First-principles data

PET-MAD-S 1.6 (machine-learned potential) gives Ti2As2TeSe (Imm2) a volume of 19.4 A^3/atom.
vdW-DF gives NbTe2H (R3m) a volume of 22.9 A^3/atom.
Measurements on BaCu2Se2 (Pnma) find a volume of 21.75 Å³/atom (diffraction). HSE06 hybrid DFT gives BaCu2Se2 (I41/amd) a volume of 28.4 A^3/atom.
HSE06 hybrid DFT gives ZrMoCo4 (F-43m) a volume of 12.4 A^3/atom.
r2SCAN meta-GGA predicts that MgLu2GeO6 (R-3) has a volume of 10.8 A^3/atom.
r²SCAN+SOC predicts that BaCu2InSn (I-4m2) has a volume of 23.6 A^3/atom.
HSE06 hybrid DFT gives MgCdSnS3 (Cm) a volume of 20.9 A^3/atom.
MACE-MPA-0 (machine-learned potential) predicts that LaIrGa5 (P4/mmm) has a volume of 20.1 A^3/atom.
PET-OMAD-S (machine-learned potential) predicts that ZrTiMo (P3m1) has a volume of 17.4 A^3/atom.
PET-OMat-S (machine-learned potential) gives chalcopyrite MgGeSb2 a volume of 32.6 A^3/atom.
r²SCAN+rVV10 gives ZnZr3O (Pm-3m) a volume of 17.1 A^3/atom.
SevenNet-l3i5 (machine-learned potential) gives V3Ni (Pm-3n) a volume of 12.8 A^3/atom.
PET-MAD-S 1.6 (machine-learned potential) gives Ru3Ge2 (P-3m1) a volume of 15.0 A^3/atom.
PET-OMat-S (machine-learned potential) predicts that Ti2NbIn (Fm-3m) has a volume of 18.2 A^3/atom.
DFT-LDA gives Sr6N2BiSb (Fm-3m) a volume of 26.4 A^3/atom.
DFT-LDA predicts that In5NP2As2 (R3m) (at a pressure of 2 GPa) has a volume of 23.3 A^3/atom.
Measurements on unstrained CdS (F-43m) find a volume of 24.81 Å³/atom (diffraction). r²SCAN+D4 predicts that CdS (cadmium sulfide) (P42/mnm) (uniaxial strain ε = -1.2% along [110]) has a volume of 26.2 A^3/atom.
PET-MAD-S 1.6 (machine-learned potential) predicts that CaCo2Si2 (I4/mmm) ((001) plane strained biaxially by -1.2%) has a volume of 14.5 A^3/atom.
HSE06 hybrid DFT predicts that Pt2CoNi (C2/m) has a volume of 13.7 A^3/atom.
MACE-MPA-0 (machine-learned potential) gives ordered Sn0.25Ge0.75 (R-3m) a volume of 26.2 A^3/atom.
DFT (PBEsol) gives ordered ScP0.8As0.2 (Immm) a volume of 18.4 A^3/atom.
AM05 predicts that ordered NaBr0.5Cl0.5 (Cmmm) has a volume of 34.9 A^3/atom.
r2SCAN meta-GGA predicts that Pd5PtAg2 (P2/m) has a volume of 15.4 A^3/atom.
DFT (PBEsol) gives Cu3Ge (copper germanide) (I4/mmm) a volume of 12.2 A^3/atom.